First-principles data

[PBE0] tetragonal ScInN2 (scandium indium nitride) (space group P4/mmm), shear strain of +3.6% between the [001] and [110] directions: calculated direct band gap = 2.687 eV
[GW (G0W0@PBE)] trigonal BaMg2Sb2 (barium magnesium antimonide) (space group P-3m1), external pressure of 3 GPa: calculated direct band gap = 2.114 eV
[HSE06@PBE] zinc monoxide, external pressure of 8 GPa: calculated direct band gap = 2.704 eV; vs measured: ZnO (P63mc) at ambient pressure: band gap = 3.25 eV
[GW (G0W0@PBEsol)] hexagonal trilithium antimonide: calculated direct band gap = 2.534 eV; vs measured: Li3Sb (Fm-3m): smallest direct gap = 3.1 eV (film, optical)
[GW (G0W0@PBEsol)] fluorite-type strontium dibromide: calculated direct band gap = 6.661 eV
[B3LYP] zinc-blende aluminum monophosphide (space group F-43m), uniaxial [111] strain of +1%: calculated direct band gap = 4.531 eV; vs measured: unstrained AlP (zincblende, F-43m): smallest direct gap = 3.62 eV (300 K, excitonic gap, photoluminescence)
[PBE0] trigonal YScGaN3 (yttrium scandium gallium nitride) (space group P3m1): calculated direct band gap = 3.682 eV
[r2SCAN+D3(BJ)] rhombohedral germanium carbide (space group R-3m), uniaxial ε_[1-100] = +3%, ε⊥ = 0: calculated direct band gap = 1.465 eV
[r2SCAN0] tetragonal lead titanium oxide (space group P4mm): calculated direct band gap = 4.604 eV
[HSE06@PBE] rhombohedral CaCAs2 (space group R-3m): calculated direct band gap = 1.359 eV
[PBEsol0] rock-salt SrSe (space group Fm-3m), at 8 GPa: calculated direct band gap = 4.291 eV; vs measured: SrSe (NaCl structure, Fm-3m) at ambient pressure: smallest direct gap = 4.47 eV (2 K, at X)
[GW (G0W0@PBE)] rock-salt rubidium bromide: calculated direct band gap = 6.781 eV; vs measured: band gap = 7.4 eV (rocksalt)
[PBE+D3(BJ)] cubic antiperovskite potassium auride oxide: calculated direct band gap = 0.522 eV
[HSE06@PBE] hexagonal dilithium peroxide (space group P63/mmc), biaxially strained by -3% in the (11-20) plane: calculated direct band gap = 4.601 eV; vs measured: unstrained LiO (P63/mmc): optical gap = 3.0 eV (powder, 295 K, UV/Vis diffuse reflectance)
[PBEsol] rhombohedral zinc germanium dinitride (space group R-3m), biaxially strained by +1.2% in the (0001) plane: calculated direct band gap = 0.973 eV; vs measured: unstrained ZnGeN2 (Pna21): band gap = 3.3 eV (approximate value)
[PBE0@PBE] fluorite-type lead difluoride, external pressure of 5 GPa: calculated direct band gap = 6.523 eV; vs measured: PbF2 (cubic, Fm-3m) at ambient pressure: band gap = 5.0 eV
[LDA] BeZn2S2Se (space group P3m1), +3% biaxial strain in the (0001) plane: calculated direct band gap = 1.785 eV
[HSE06@PBE] rock-salt sodium bromide (space group Fm-3m), under biaxial strain of +3% in the (111) plane, other dimensions fixed: calculated direct band gap = 5.046 eV; vs measured: unstrained NaBr (rock-salt, Fm-3m): band gap = 7.5 eV (approximate)
[HSE03] T2-MgAl2C2: calculated direct band gap = 3.759 eV
[LDA] cubic potassium bromide (space group Fm-3m), lattice fixed to that of KI: calculated direct band gap = 3.803 eV; vs measured: unstrained KBr (Fm-3m): optical gap = 6.7 eV (lowest absorption peak)
[GW (G0W0@PBE)] antifluorite diberyllium carbide, biaxially strained by -1.5% in the (001) plane: calculated direct band gap = 5.224 eV
[GW (G0W0@LDA)] lithium fluoride, under biaxial strain of +2% in the (111) plane, other dimensions fixed: calculated direct band gap = 13.60 eV; vs measured: unstrained LiF (Fm-3m): band gap = 13.6 eV (direct, at zone centre)
[LDA] tetragonal KLiTe (potassium lithium telluride) (space group P4/nmm), uniaxial ε_[001] = +2%, ε⊥ = 0: calculated direct band gap = 2.461 eV
[GW (G0W0@PBE)] CsCl-type caesium bromide, external pressure of 4 GPa: calculated direct band gap = 6.499 eV; vs measured: CsBr (CsCl type, Pm-3m) at ambient pressure: band gap = 7.3 eV (mostly low-temperature values)
[GW (G0W0@PBE)] trigonal CaMg2As2 (calcium magnesium arsenide) (space group P-3m1), external pressure of 4 GPa: calculated direct band gap = 2.794 eV
[PBEsol] indium monophosphide, uniaxial [111] strain of +1%: calculated direct band gap = 0.499 eV; vs measured: unstrained InP (zinc blende, F-43m): band gap = 1.34 eV (300 K)
[GW (G0W0@PBEsol)] ZrSiC2 (space group R3m), +0.75% uniaxial strain along [0001]: calculated direct band gap = 1.401 eV
[PBE] trigonal GaAl2PSb2 (space group P3m1) (remark: doubtful: the gap is so narrow that the bands may be crossed or inverted): calculated direct band gap = 0.124 eV
[PBE] trigonal Sr-Mg-Bi compound SrMg2Bi2 (space group P-3m1): calculated direct band gap = 0.571 eV
[HSE06+D3(BJ)] ZnHgSe2 (space group P3m1), on the lattice of CdHgSe2: calculated direct band gap = 0.518 eV
[HSE06@PBE] chalcopyrite AgGaS2 (space group I-42d): calculated direct band gap = 2.168 eV; vs measured: band gap = 2.68 eV (chalcopyrite)
[optB88-vdW] cubic barium monotelluride (space group Fm-3m), lattice fixed to that of PbTe: calculated direct band gap = 1.771 eV